- NaCuZrTe3 (Pnma, orthorhombic), Sb-on-Te substitution (next to 2 Na and 3 Zr), 1/24 substitution: DFT (r2SCAN) lattice constant a 14.78 Å, lattice constant b 4.083 Å, lattice constant c 11.04 Å, mean distance from the doped site to its 5 nearest neighbours 3.022 Å, change in volume per atom -0.164 %
- Nb4ZnSnC2 (P-6m2, hexagonal), Li-on-Zn substitution, 1/4 substitution: DFT (r2SCAN) lattice constant a 3.197 Å, lattice constant c 13.82 Å, mean distance from the doped site to its 12 nearest neighbours 3.049 Å, change in volume per atom 0.559 %
- Pt2Te3 (C2/m, monoclinic), Ge-on-Pt substitution (next to 3 Pt and 3 Te), 1/12 substitution: DFT (r2SCAN) lattice constant a 6.984 Å, lattice constant b 4.031 Å, lattice constant c 17.93 Å, mean distance from the doped site to its 6 nearest neighbours 2.728 Å, change in volume per atom 0.670 %
- Fe2AgAl3 (P4/mmm, tetragonal): DFT (PBEsol) lattice constant a 2.859 Å, lattice constant c 9.492 Å, density 6.433 g/cm³, mean distance to the nearest neighbour 2.502 Å, shortest distance between two atoms 2.429 Å
- Ga6AlP4As3 (Imm2), Sn substituting for P (site 2 of 4), 1 in 8: DFT (r2SCAN) lattice constant a 3.935 Å, lattice constant b 3.935 Å, lattice constant c 39.60 Å, mean distance from the doped site to its 4 nearest neighbours 2.580 Å, change in volume per atom 2.721 %
- ditantalum silicide (I4/mcm, tetragonal), In-on-Si substitution, 12.5% In doping: DFT (r2SCAN) lattice constant a 6.213 Å, lattice constant c 5.102 Å, mean distance from the doped site to its 10 nearest neighbours 2.717 Å, change in volume per atom 2.515 %
- CrFe4Rh (F-43m, cubic): DFT (r2SCAN) lattice constant a 6.784 Å
- akimotoite (magnesium metasilicate): DFT (r2SCAN) lattice constant a 4.731 Å, lattice constant c 13.56 Å; vs experiment: a = 4.728, c = 13.559 Å (ilmenite type)
- In2Ga4PAs5 (Cm, monoclinic), Al-on-In substitution (next to 2 As and 2 P), 1/6 substitution: DFT (r2SCAN) lattice constant a 13.49 Å, lattice constant b 4.064 Å, lattice constant c 11.53 Å, mean distance from the doped site to its 4 nearest neighbours 2.441 Å, change in volume per atom -1.258 %
- ordered Cd0.125Zn0.875O (Amm2, orthorhombic), In-on-Zn substitution (site 1 of 4), 1/14 substitution: DFT (r2SCAN) lattice constant a 6.654 Å, lattice constant b 7.886 Å, lattice constant c 8.012 Å, mean distance from the doped site to its 4 nearest neighbours 2.086 Å, change in volume per atom 2.371 %
- Hf2Cr3Mn (R-3m, rhombohedral), Zr-on-Hf substitution, 1/8 substitution: DFT (r2SCAN) lattice constant a 4.965 Å, lattice constant c 12.17 Å, mean distance from the doped site to its 16 nearest neighbours 2.951 Å, change in volume per atom 0.288 %
- B2 ruthenium aluminide (Pm-3m, cubic), Sb-on-Al substitution, 25% Sb doping: DFT (r2SCAN) lattice constant a 3.037 Å, mean distance from the doped site to its 8 nearest neighbours 2.630 Å, change in volume per atom 5.599 %
- La2Rh3Au (R-3m), Cu substituting for Rh, 1 in 12: DFT (r2SCAN) lattice constant a 5.543 Å, lattice constant c 13.18 Å, mean distance from the doped site to its 6 nearest neighbours 2.681 Å, change in volume per atom -0.257 %
- Hf3Ta2GaC2 (Cm, monoclinic): DFT (PBEsol) lattice constant a 5.469 Å, lattice constant b 3.158 Å, lattice constant c 14.53 Å, density 13.12 g/cm³, mean distance to the nearest neighbour 2.394 Å, mean distance from Ga to its 12 nearest neighbours 3.005 Å
- hexagonal mercuric oxide, Tl-on-Hg substitution, 1/12 substitution: r2SCAN+rVV10 lattice constant a 3.530 Å, lattice constant c 8.728 Å, mean distance from the doped site to its 2 nearest neighbours 2.173 Å, change in volume per atom -1.524 %
- BeSb2 (C2/c, monoclinic): DFT (r2SCAN) lattice constant a 11.92 Å, lattice constant b 11.92 Å, lattice constant c 9.320 Å
- Ba2RhCu2 (R-3m): DFT (r2SCAN) lattice constant a 4.339 Å, lattice constant c 28.35 Å
- ZrOsAs (P31m, trigonal), Al-on-As substitution (next to 6 Os and 3 Zr), 1/9 substitution: DFT (r2SCAN) lattice constant a 6.585 Å, lattice constant c 3.970 Å, mean distance from the doped site to its 9 nearest neighbours 2.631 Å, change in volume per atom 0.160 %
- Ba2LaNbO6 (C2/m, monoclinic), Rb-on-Ba substitution, 1/6 substitution: DFT (r2SCAN) lattice constant a 10.57 Å, lattice constant b 6.108 Å, lattice constant c 6.158 Å, mean distance from the doped site to its 5 nearest neighbours 3.011 Å, change in volume per atom 0.505 %
- ZrTiZnGa (I-4m2, tetragonal), Nb-on-Zr substitution, 1/8 substitution: DFT (r2SCAN) lattice constant a 4.156 Å, lattice constant c 7.758 Å, mean distance from the doped site to its 12 nearest neighbours 2.830 Å, change in volume per atom -0.980 %
- Mg3Y2 (P4/mmm): DFT (r2SCAN) lattice constant a 3.766 Å, lattice constant c 18.81 Å, density 3.121 g/cm³, mean distance to the nearest neighbour 3.231 Å, shortest distance between two atoms 3.141 Å
- cubic perovskite strontium metasilicate: hybrid DFT (HSE06) lattice constant a 3.649 Å
- 2H-WS2 (P63/mmc): rVV10 lattice constant a 3.214 Å, lattice constant c 12.48 Å; vs experiment: a = 3.153, c = 12.323 Å (2H, X-ray diffraction)
- open-framework Si (Si24) (Cmcm), Re substituting for Si (site 2 of 3), 1 in 36: DFT (r2SCAN) lattice constant a 3.824 Å, lattice constant b 10.71 Å, lattice constant c 12.76 Å, mean distance from the doped site to its 4 nearest neighbours 2.385 Å, change in volume per atom 0.328 %